DFT (PBEsol) predicts that SnSi7C3Ge5 (R3m) has a density of states N(E) averaged over approximately EF ± 0.4 eV of 0.135 states/eV per atom, a Hill shear modulus of 56.06 GPa, a Hill Young's modulus EH of 140.6 GPa, a second-order elastic constant C11 of 158.4 GPa, a second-order elastic constant C12 of 59.00 GPa and a second-order elastic constant C13 of 48.12 GPa.
DFT (PBEsol) gives Nb10 W1 (#12) a density of states N(E) averaged over approximately EF ± 0.4 eV of 1.289 states/eV per atom.
WC gives As2 Ba2 Mn1 O2 Zn2 (#139) (antiferromagnetic order between adjacent (001) planes) a density of states N(E) averaged over approximately EF ± 0.4 eV of 0.269 states/eV per atom and a largest on-site spin moment of 4.147 Bohr magnetons.
optB88-vdW gives ordered Hf₀.₂₅Zr₀.₂₅Ti₁.₅Ge (#38) a density of states N(E) averaged over approximately EF ± 0.4 eV of 0.982 states/eV per atom.
r²SCAN+rVV10 gives Mo4 S1 Te9 Zr1 (#8) a density of states N(E) averaged over approximately EF ± 0.4 eV of 0.322 states/eV per atom.
EV93 gives B1 C1 Co2 (#187) a density of states N(E) averaged over approximately EF ± 0.4 eV of 0.541 states/eV per atom.
r2SCAN meta-GGA predicts that Al5 Co1 Nb1 Ru5 (#119) (pressurized to 12 GPa) has a density of states N(E) averaged over approximately EF ± 0.4 eV of 0.491 states/eV per atom.
AM05 gives As1 Cu1 Se4 (#109) a density of states N(E) averaged over approximately EF ± 0.4 eV of 0.772 states/eV per atom.
HSE06 hybrid DFT predicts that Co1 Se5 Ta1 (#63) (uniaxially strained by +2.25% along [100], zero transverse strain) has a density of states N(E) averaged over approximately EF ± 0.4 eV of 0.347 states/eV per atom.
rev-vdW-DF2 predicts that V2Sn2S3Se5 (P3m1) (spins alternating (10-10) planes) has a density of states N(E) averaged over approximately EF ± 0.4 eV of 0.563 states/eV per atom, a largest on-site spin moment of 1.100 Bohr magnetons and a ΔE with respect to the FM-initialized state of 63.31 meV per V atom.
EV93 predicts that CaIrP (Pmc21) has a density of states N(E) averaged over approximately EF ± 0.4 eV of 0.558 states/eV per atom.
WC predicts that ZrTi7Au2Ag2 (I4mm) has a density of states N(E) averaged over approximately EF ± 0.4 eV of 0.797 states/eV per atom.
r²SCAN+rVV10 gives Ga2SnGeSb2Te8 (Pm) a density of states N(E) averaged over approximately EF ± 0.4 eV of 0.258 states/eV per atom.
HSEsol gives Fe13 Ge3 (#221) (uniaxially strained by +1.5% along [110], zero transverse strain) a density of states N(E) averaged over approximately EF ± 0.4 eV of 0.344 states/eV per atom, a spin polarization P close to the Fermi level of -32.40 % and a largest on-site spin moment of 3.089 Bohr magnetons.
GFN1-xTB (tight binding) predicts that Nb2 S8 Ta1 W1 (#187) (remark: doubtful: it relaxed to a cell whose proportions differ from the given one's by over 8%) has a density of states N(E) averaged over approximately EF ± 0.4 eV of 0.679 states/eV per atom.
DFT (PBEsol) predicts that Al1 Ir1 Li1 Nb1 (#111) ((100) in-plane biaxial strain of -0.8%) has a density of states N(E) averaged over approximately EF ± 0.4 eV of 0.250 states/eV per atom, an energy relative to the unstrained structure of 1.337 meV per atom and a mean in-plane stress σ∥ (positive = tensile) of -1.875 GPa.
r2SCAN meta-GGA predicts that Br3 Pt1 (#150) has a density of states N(E) averaged over approximately EF ± 0.4 eV of 0.479 states/eV per atom.
LAK gives Nb2AsP (Cm) (+3% uniaxial strain along [001], other dimensions held) a density of states N(E) averaged over approximately EF ± 0.4 eV of 0.251 states/eV per atom.
DFT (PBEsol) gives Mn1 Ni1 Pd6 S8 (#10) (under uniaxial strain of -0.5% in the [100] direction) a density of states N(E) averaged over approximately EF ± 0.4 eV of 0.297 states/eV per atom, a spin polarization P close to the Fermi level of -33.10 %, a largest on-site spin moment of 3.525 Bohr magnetons, an energy relative to the unstrained structure of 0.114 meV per atom and a uniaxial stress σ (positive in tension) of -0.409 GPa.
r2SCAN meta-GGA gives WRe3P6Sb2 (Cm) a density of states N(E) averaged over approximately EF ± 0.4 eV of 0.299 states/eV per atom.
r2SCAN meta-GGA predicts that Co2 Mn1 Pt8 (#12) ((100) in-plane biaxial strain of -3%) has a density of states N(E) averaged over approximately EF ± 0.4 eV of 0.780 states/eV per atom, a spin polarization P close to the Fermi level of -18.09 % and a largest on-site spin moment of 3.910 Bohr magnetons.
DFT-LDA gives Co3 Cu5 Ti8 (#99) a density of states N(E) averaged over approximately EF ± 0.4 eV of 1.058 states/eV per atom, a spin polarization P close to the Fermi level of -3.39 % and a largest on-site spin moment of 0.358 Bohr magnetons.
r2SCAN meta-GGA predicts that LuCrB4 (Cmmm) has a density of states N(E) averaged over approximately EF ± 0.4 eV of 0.192 states/eV per atom.
DFT (PBEsol) gives Ag1 In3 Ni8 (#160) ((101̄0) in-plane biaxial strain of +0.5%) a density of states N(E) averaged over approximately EF ± 0.4 eV of 1.095 states/eV per atom, an energy relative to the unstrained structure of 0.376 meV per atom and a mean in-plane stress σ∥ (positive = tensile) of 0.974 GPa.
HSE06 hybrid DFT gives Mo2 Pt2 Se10 V1 (#164) a density of states N(E) averaged over approximately EF ± 0.4 eV of 0.234 states/eV per atom, a spin polarization P close to the Fermi level of 50.31 % and a largest on-site spin moment of 1.800 Bohr magnetons.
rVV10 gives C₁₂H₁₆Cl₂AuN₄O₂ (#2) (remark: doubtful: a missing or small moment may come from starting with too little spin, or none) a density of states N(E) averaged over approximately EF ± 0.4 eV of 0.074 states/eV per atom.
DFT (PBEsol) gives MgMnCu4Zn2 (P4/mmm) (+3% biaxial strain in the (100) plane, other dimensions held) a density of states N(E) averaged over approximately EF ± 0.4 eV of 0.369 states/eV per atom, a largest on-site spin moment of 3.518 Bohr magnetons, an energy relative to the unstrained structure of 16.88 meV per atom and a mean in-plane stress σ∥ (positive = tensile) of 6.731 GPa.
BEEF-vdW predicts that Ca2 Ni11 Pd1 Ta2 (#139) has a density of states N(E) averaged over approximately EF ± 0.4 eV of 0.845 states/eV per atom.
r2SCAN meta-GGA predicts that Ni6Pd2Sn3Sb (Pmm2) has a density of states N(E) averaged over approximately EF ± 0.4 eV of 0.609 states/eV per atom.
r2SCAN meta-GGA gives Fe2 P1 (#140) a density of states N(E) averaged over approximately EF ± 0.4 eV of 0.669 states/eV per atom, a spin polarization P close to the Fermi level of -33.96 % and a largest on-site spin moment of 1.743 Bohr magnetons. In the lab, Fe2 P1 (P-62m) shows an ordered moment of 0.92 μB (single crystal, for Fe, 77 K, polarized neutron diffraction at liquid-nitrogen temperature).
HSE06 hybrid DFT gives Ti3Cr3CN5 (P3m1) a density of states N(E) averaged over approximately EF ± 0.4 eV of 0.147 states/eV per atom, a spin polarization P close to the Fermi level of -13.98 % and a largest on-site spin moment of 2.900 Bohr magnetons.
HSE06 hybrid DFT predicts that ordered Sn₂CdS₀.₅Te₂.₅ (#156) (cell parameters taken from Sn₄Ge₂STe₅) has a density of states N(E) averaged over approximately EF ± 0.4 eV of 0.095 states/eV per atom.